DFT results

Pb3S2Se [Immm] | DFT (LDA) | enthalpy of formation -0.58 eV/atom
SiAsS [P-1], +2.4% uniaxial strain along [100] | HSE06+D3 (remark: without LO-TO splitting) | highest-frequency Γ mode without LO–TO splitting 556 cm-1
CaLaIr2 [Fm-3m, cubic] | HSE12s+SOC | volume per atom 21.3 Å³/atom
ZrSeS [Cm, monoclinic] | SevenNet-0+D3(BJ) (machine-learned potential) | enthalpy of formation -1.46 eV/atom
KPN2 [Fd-3m] | DFT (r2SCAN) | Hill-averaged Poisson ratio 0.239 | speed of sound (longitudinal, polycrystalline) 10.36 km s⁻¹ | transverse acoustic velocity vT in polycrystalline form 6.066 km s⁻¹ | θD from the mean sound velocity 858.9 K
Mg2Ni4As3P [Amm2, orthorhombic] | DFT (r2SCAN) (remark: doubtful: the cell and its end members may not have kept one structure) | mixing energy relative to MgNi2P2 and MgNi2As2 in the I4/mmm structure -0.356 meV per atom
RbCaSbI6 [P312] | DFT (r2SCAN) | CBM effective mass 1.15 m0
tetragonal BaO2 [I4/mmm], +1.5% uniaxial strain along [110] | DFT (PBEsol) | volume per atom 16.2 Å³/atom [measured: unstrained BaO2 (I4/mmm): volume = 16.33 Å³/atom (diffraction)]